DFT results

Calculations on Pb$_{Ga}$ (site 1 of 8) in monoclinic Ga$_8$TeSe$_5$S$_2$ [Pm, monoclinic] (site fraction 1/32) with r2SCAN+D3(BJ) yield a substitution energy E$_{sub}$ of 1.83 eV. Calculations on monoclinic Hf$_7$TiC$_8$ [C2/m, monoclinic] with r2SCAN-L yield an electronic DOS in a window of about ±0.4 eV centered on the Fermi energy of 0.137 states/eV per atom. Calculations on P substituting for S in BeZnS2 [P-4m2] (1 in 16) with hybrid DFT (HSE06) yield a calculated max. energy gap near E$_F$ of 2.307 eV, a calculated HOMO-LUMO energy gap ΔE$_{HL}$ of 1.050 eV, a total spin magnetic moment of the cell of 1 μ_B and a largest atomic spin magnetic moment of 0.311 μ_B. Calculations on orthorhombic PbTi$_2$O$_5$ [Pmmn, orthorhombic] with hybrid DFT (HSE06) yield a calculated direct band gap of 4.233 eV. Calculations on monoclinic In$_3$Ga$_2$P$_4$Sb [Cm, monoclinic] with TM (remark: doubtful: it includes the strain energy of another functional's geometry) yield a formation energy of -0.17 eV per atom. With DFT (r2SCAN), we obtain for Y$_{Zr}$ in cubic Zr$_6$GaBi [Pm-3, cubic] (site fraction 1/24) an electronic DOS in a window of about ±0.4 eV centered on the Fermi energy of 1.123 states/eV per atom. Calculations on O substituting for N (next to 2 Al, 1 Ga and 1 In) in InGaAl3N5 [Cm] (1 in 15) with BLYP (remark: doubtful: it includes the strain energy of another functional's geometry) yield a substitution energy E$_{sub}$ of -1.52 eV. Calculations on CaCdZn2 [P21/m] with DFT-PBEsol yield an average volume per atom of 20.3 A^3/atom. With DFT (r2SCAN), we obtain for a two-dimensional crystal of MgBi$_2$Te$_4$ an ionization potential of 5.43 eV. Calculations on tetragonal K$_3$ZnH$_5$ [I4/mcm, tetragonal] with PET-OMAD-S (machine-learned potential) yield a formation energy of -0.26 eV per atom. With TM, we obtain for a (110)-oriented tetragonal ZrMoO$_4$ surface [I4$_1$/amd, tetragonal] (film 5.3 angstroms in thickness) (remark: doubtful: it includes the strain energy of another functional's geometry) a γ$_{surf}$ of 1.87 J/m2. Calculations on trigonal Li$_3$SmBi$_2$ [P-3m1, trigonal] with PET-OMat-S (machine-learned potential) yield an average volume per atom of 23.5 A^3/atom. Experimentally, it has a volume of 22.88 Å³/atom (200 K, diffraction). With DFT (r2SCAN), we obtain for In substituting for Ga (10-fold site) in YRuGa3 [Pm-3m] (1 in 18) a unit-cell edge length a of 6.417 Å, an average nearest-neighbor distance at the 10-coordinate dopant site of 2.887 Å and a per-atom volume change ΔV/V$_0$ of 1.324 %. With DSH, we obtain for Ir$_{In}$ in rhombohedral indium gallium zinc oxide [R3m, rhombohedral] (site fraction 1/7) a calculated HOMO-LUMO energy gap ΔE$_{HL}$ of 2.916 eV. Calculations on monoclinic InGa$_3$Al$_2$P$_6$ [C2, monoclinic] with PBEsol+D3(BJ) yield a calculated direct band gap of 1.565 eV. Calculations on Cd4HgS4Te [Cm] with DFT-PBEsol yield an average volume per atom of 26.4 A^3/atom. With PBEsol+SOC, we obtain for IrLi2I2Br4 [No. 12] (remark: doubtful: it includes the strain energy of another functional's geometry) an excess enthalpy over a mechanical mixture of P-31m Li$_2$IrBr$_6$ and P-31m Li$_2$IrI$_6$ of -1.685 meV atom⁻¹. With HISS+SOC, we obtain for rhombohedral SrIn$_2$SnO$_6$ [R-3, rhombohedral] a calculated direct band gap of 4.884 eV. Calculations on rhombohedral CdSnAsSb [R3m, rhombohedral] with PET-OMat-S (machine-learned potential) yield a modulus of rigidity (Hill average) of 14.60 GPa, a Young's modulus (Voigt–Reuss–Hill average) of 38.71 GPa, a stiffness matrix element C11 of 70.40 GPa, a stiffness matrix element C12 of 32.35 GPa, a stiffness matrix element C13 of 17.83 GPa and a stiffness matrix element C33 of 59.73 GPa. Calculations on V$_{K}^{0}$ in hexagonal KCuTe [P-6m2, hexagonal] (24-atom cell, chemical potentials of the pure elements) with PET-OMat-S (machine-learned potential) yield a formation enthalpy of 1.65 eV. Calculations on the (100) surface of Sc4Ru3Co [I4/mmm] (6.7 Å film) with r2SCAN+rVV10 yield a calculated E$_{gap}$ of 0.00 eV. Calculations on V$_{Se}^{0}$ (site 1 of 4) in triclinic Nb$_4$GeSe$_8$ [P-1, triclinic] (26-atom cell, chemical potentials of the pure elements) with hybrid DFT (HSE06) (remark: doubtful: it includes the strain energy of another functional's geometry) yield a formation enthalpy of 3.00 eV. With HISS, we obtain for Sn$_{Ga}$ (14-fold site) in tetragonal YRh$_4$CuGa$_2$ [P4/mmm, tetragonal] (site fraction 1/8) an electronic DOS in a window of about ±0.4 eV centered on the Fermi energy of 0.259 states/eV per atom. Calculations on a (100)-oriented monoclinic MgGaAs surface [C2, monoclinic] (film 11.1 angstroms in thickness) with DFT-PBEsol yield an ionization potential of 4.47 eV.